Within GGA-PBEsol, Li2ZnBr2I2 in P1 is found to have a calculated E_g (direct) of 3.375 eV. AgCuB2Se4 in I-4, no. 82 was studied in BEEF-vdW, where its calculated E_g (direct) equals 1.484 eV. Al2Ga3AsNP3 in C222_1, no. 20 ((001) in-plane biaxial strain of +1.5%) was studied in N12, where its calculated E_g (direct) equals 1.177 eV. Within r²SCAN0, SrCaPb4O10 in P1 is found to have a calculated E_g (direct) of 2.442 eV. Within DFT-LDA, ordered Ga0.625Al0.375Se0.625S0.375 in P3m1, no. 156 is found to have a calculated E_g (direct) of 1.266 eV. Ba2BiSbO6 in R-3 (+0.5% biaxial strain in the (0001) plane) was studied in GW (G0W0 from HSE06), where its calculated E_g (direct) equals 4.527 eV and its median energy of optical excitations equals 9.207 eV. tetragonal NbYO4 in I4_1/a, no. 88 (1.5 GPa) was studied in r2SCAN meta-GGA, where its calculated E_g (direct) equals 4.506 eV. Experimentally, NbYO4 (monoclinic fergusonite, C2/c) at ambient pressure has a band gap of 4.56 eV (powder, 300 K, diffuse reflectance). Within HSE06+D3(BJ), C7H4I2Se in P2_1/m, no. 11 (lattice fixed to that of C7H4Br2Se) is found to have a calculated E_g (direct) of 1.416 eV. Within SOGGA11, Al3As2Sb in P31m is found to have a calculated E_g (direct) of 0.892 eV. ordered KI1.5Br0.5 in C2/m, no. 12 was studied in HSE06 hybrid DFT, where its calculated E_g (direct) equals 2.903 eV. C16H11IO in P1, no. 1 was studied in HSE06+D3, where its calculated E_g (direct) equals 3.035 eV. Pb3ZnTe4 in R-3m (on the lattice of Pb3CdTe4) was studied in HSE12, where its calculated E_g (direct) equals 1.148 eV. Within HSE06+D3(BJ), Zr2TiS5Se in Cm, no. 8 (under biaxial strain of -2.25% in the (001) plane, other dimensions fixed) is found to have a calculated E_g (direct) of 1.216 eV and a median energy of optical excitations of 3.914 eV. Within DD-r²SCANH, Zr6Ag7F31 in R-3, no. 148 (uniaxial strain ∥ [11-20]: +0.5%) is found to have a calculated E_g (direct) of 6.788 eV. Within DD-r²SCANH+SOC, C5H3ClN2O2 in P1, no. 1 (4 GPa) is found to have a calculated E_g (direct) of 4.782 eV and a median energy of optical excitations of 10.57 eV. LaKF4 in P4/mmm (on the lattice of LaAgF4) was studied in DD-r²SCANH, where its calculated E_g (direct) equals 12.48 eV.